DFT results

monoclinic Li<sub>6</sub>S<sub>2</sub>HI (C2, monoclinic), +3% (001) biaxial strain, out-of-plane dimension fixed by HSE06@PBE => computed band gap E<sub>g</sub> 4.08 eV
trigonal lanthanum scandium oxide (LaScO<sub>3</sub>) (P-3m1, trigonal) by HSE06 => computed band gap E<sub>g</sub> 4.67 eV [experiment: LaScO3 (Pnma): band gap 6.0 eV (onset of optical conductivity)]
orthorhombic Ba<sub>2</sub>GaNbO<sub>6</sub> (Pmm2, orthorhombic) by r2SCAN => computed band gap E<sub>g</sub> 1.40 eV
monoclinic TiWO<sub>5</sub> (Pm, monoclinic), at 7.5 GPa by PBEsol => computed band gap E<sub>g</sub> 1.30 eV